CuBr (space group Pa-3), at 6 GPa
functional: GGA-PBEsol
volume per atom: 18 Å^3/atom
observed: CuBr (F-43m) at ambient pressure: volume = 23.03 Å³/atom (diffraction)

NiAg (space group Cmmm)
functional: revTPSS
remark: doubtful
average DOS within approximately ±0.2 eV of the Fermi level: 0.965 states/eV per atom
spin polarisation of the electronic states near the Fermi level: -53.16 %

CdZnW2O8 (space group P2), -1.5% uniaxial strain along [010]
functional: DFT-LDA
volume per atom: 11 Å^3/atom

ScGa2AlO6 (space group Cm), +1.5% biaxial strain in the (100) plane, other dimensions held
functional: MACE-MPA-0 (machine-learned potential)
strain energy per atom: 4.334 meV/atom
average in-plane normal stress (+ tensile, − compressive): 3.729 GPa

Zn5Se2Te3 (space group R3m), -2.4% biaxial strain in the (0001) plane
functional: Stillinger-Weber (force field)
strain energy per atom: 15.48 meV/atom
average in-plane normal stress (+ tensile, − compressive): -4.316 GPa

YVO3 (space group Pm-3m)
functional: r²SCAN
average DOS within approximately ±0.2 eV of the Fermi level: 0.601 states/eV per atom
spin polarisation of the electronic states near the Fermi level: 90.84 %

Sc2TaNbSe6 (space group R3), +3% biaxial strain in the (0001) plane, other dimensions held
functional: GGA-PBEsol
average DOS within approximately ±0.2 eV of the Fermi level: 0.583 states/eV per atom

Ga3PAs2 (space group Cc)
functional: revPBE
energy relative to the Imm2 ordering: -0.477 meV/atom